r2SCAN gives Sc4SiSe3 (space group I4/mmm) (+2% uniaxial strain along [100]) a cell volume per atom of 20.7 Å³ per atom. MACE-MPA-0 (machine-learned potential) predicts that Mn3Ga (space group Fm-3m) (remark: not the ground state) has a cell volume per atom of 12.4 Å³ per atom. r2SCAN predicts that HgP2 (space group P63/mmc) (remark: doubtful: it relaxed to a cell whose proportions differ from the given one's by over 8%) has a cell volume per atom of 23.6 Å³ per atom. HSE06 predicts that TaTiZn4 (space group Pmmm) has a cell volume per atom of 15.3 Å³ per atom. r2SCAN gives ordered CuAl0.5In0.5Se2 (space group I-4) a cell volume per atom of 23.1 Å³ per atom. r2SCAN gives LaPdMnGe2 (space group F222) a cell volume per atom of 19.6 Å³ per atom. HSEsol predicts that AuSbO4 (space group I-4) has a cell volume per atom of 15.0 Å³ per atom. PBEsol gives Mg4YSc3Ir2 (space group Amm2) (-1.5% biaxial strain in the (010) plane) a cell volume per atom of 20.8 Å³ per atom. SevenNet-l3i5 (machine-learned potential) gives Nb2Ru (space group P4/mmm) a cell volume per atom of 16.9 Å³ per atom. SCAN gives Pb5SSe4 (space group I4/mmm) a cell volume per atom of 28.5 Å³ per atom. PBEsol gives Ba2NiAgN (space group P4/mmm) a cell volume per atom of 23.0 Å³ per atom. PBEsol predicts that MnNi (space group Pmmn) has a cell volume per atom of 10.3 Å³ per atom. When MnNi (P4/mmm) is measured, the volume is 11.89 Å³/atom (diffraction). r2SCAN+rVV10+SOC gives MgCd2Hg3Te6 (space group P3m1) a cell volume per atom of 34.3 Å³ per atom. PBEsol predicts that PbGeSi6 (space group R3m) has a cell volume per atom of 22.3 Å³ per atom. r2SCAN gives LaCoSn5 (space group P4/mmm) a cell volume per atom of 24.0 Å³ per atom. PET-OMAD-S (machine-learned potential) predicts that IrAl7 (space group Pmmm) has a cell volume per atom of 15.3 Å³ per atom.